Calculated properties

Within HSE06+D3(BJ), a Se atom occupying a Br lattice site (Se_Br) in monoclinic WCl3Br (C2/m) (1 in 6) (remark: doubtful) is found to have a calculated width of the largest electronic gap close to EF of 0.793 eV and a total spin moment ms of the cell of 1 Bohr magnetons.
A Sn atom occupying a P lattice site (Sn_P) (4-fold site) in triclinic Sr2Zn2P3 (P-1) (1 in 12) was studied in HSE06, where its calculated width of the largest electronic gap close to EF equals 0.507 eV and its calculated HOMO-LUMO energy gap ΔEHL equals 0.000 eV.
A P atom occupying a Se lattice site (P_Se) (next to 3 Mg and 3 Pb) in rhombohedral MgPb3Se2Te2 (R3m) (1 in 8) was studied in HSE06, where its calculated width of the largest electronic gap close to EF equals 0.682 eV and its calculated HOMO-LUMO energy gap ΔEHL equals 0.000 eV.
Within HSE06, a neutral In vacancy (site 1 of 3) in In5Al2Sb7 (P1) (28-atom cell) is found to have a calculated width of the largest electronic gap close to EF of 0.602 eV and a calculated HOMO-LUMO energy gap ΔEHL of 0.000 eV.
Within HSE06, Cl substituting for F (next to 6 K) in FrK2F3 (P-3m1) (3.7% Cl) is found to have a calculated width of the largest electronic gap close to EF of 6.497 eV and a calculated HOMO-LUMO energy gap ΔEHL of 6.497 eV.
Within WC, LiBC2O4F2 (Cmcm) is found to have a calculated width of the largest electronic gap close to EF of 3.914 eV and a calculated HOMO-LUMO energy gap ΔEHL of 3.914 eV.
In experiments on MoO3 (Pnma), the band gap is 3.2 eV (orthorhombic alpha-MoO3). α-MoO3 (Pnma) was studied in HSE06, where its calculated width of the largest electronic gap close to EF equals 3.294 eV and its calculated HOMO-LUMO energy gap ΔEHL equals 3.294 eV.
triclinic In7PbO12 (P-1) (far pair) was studied in r2SCAN+SOC, where its calculated width of the largest electronic gap close to EF equals 0.841 eV and its calculated HOMO-LUMO energy gap ΔEHL equals 0.841 eV.
Within HSE06, Pb substituting for Ta in double perovskite Sr2AlTaO6 (Fm-3m) (1 in 4) (remark: doubtful: the k-mesh, or the interpolation on it, may be too coarse) is found to have a calculated width of the largest electronic gap close to EF of 4.575 eV.
A neutral As vacancy in TeAsI (C2/m) (36-atom cell) was studied in HSE06+SOC (remark: doubtful: the moment doesn't fit the electron count, so bands are partly filled on this k-mesh), where its calculated width of the largest electronic gap close to EF equals 0.537 eV, its total spin moment ms of the cell equals 0.812 Bohr magnetons, its largest atomic spin magnetic moment equals 0.363 Bohr magnetons and its largest magnitude of the atomic orbital moment μL equals 0.026 Bohr magnetons.
Within HSE06, monoclinic Ba3Si2As4 (C2/c) is found to have a calculated width of the largest electronic gap close to EF of 1.355 eV and a calculated HOMO-LUMO energy gap ΔEHL of 1.355 eV.
Within HISS, tetragonal SrZnSbF (P4/nmm) is found to have a calculated width of the largest electronic gap close to EF of 0.741 eV and a calculated HOMO-LUMO energy gap ΔEHL of 0.741 eV.